- BSi2As (#122): HSE computed VBM–CBM gap 0.65 eV
- CdTeSe2 (#12): v2-sregTM computed VBM–CBM gap 0.00 eV
- ordered Hg0.5Zn0.25Cd0.25S (#8), 1:1 superlattice: GGA-PBEsol computed VBM–CBM gap 0.30 eV
- delafossite CuScO2 (#166): GGA-PBEsol computed VBM–CBM gap 2.21 eV; vs expt.: optical gap 3.88 eV (3-layer polytype, powder, UV-vis absorption spectra)
- CuHg2GaSe2S2 (#8), 2:2 superlattice: N12-SX computed VBM–CBM gap 0.70 eV
- ordered PdAl0.5Ga0.5 (#123), 2:2 superlattice: HSE computed VBM–CBM gap 0.00 eV
- BaTaO3 (#221): HSE computed VBM–CBM gap 0.00 eV
- Al2SeSBr2 (#6): GW (G0W0 from HSE06) computed VBM–CBM gap 4.70 eV